First-principles data

Within r²SCAN, the (101̄2) facet of C40 TaSi₂ is found to have a surface energy of 2.27 J/m².
AgCdGaS₃ (Cm, no. 8) was studied in r²SCAN+rVV10, where its shear modulus equals 16 GPa and its Young's modulus equals 45 GPa.
Within r²SCAN+rVV10, MgCd2ZnTe4 (I-4) is found to have a volume of 32.5 Å³ per atom.
Within DD-r²SCANH with spin-orbit coupling, chalcopyrite MgSiAs₂ is found to have an excess of the least direct gap over the band gap by DD-r2SCANH of 0.00 eV.
Within AFQMC on cohesion (with the RPA's size correction), SrBe2N2 (I4/mcm) is found to have a cohesive energy by AFQMC of 4.905 eV per atom and a share of the cohesive energy that comes from correlation of 34 %.
Within r²SCAN, V2AlC MAX phase (P63/mmc) is found to have a net magnetic moment of 0.00 μB per atom.
BaSnS₂ (P2₁/c, no. 14) was studied in r²SCAN+rVV10, where its volume equals 28.8 Å³ per atom. Measurements on it find a volume of 28.57 Å³/atom (diffraction).
Within r²SCAN+rVV10, CdMnTe₂ (R3m, no. 160) is found to have a volume of 32.7 Å³ per atom.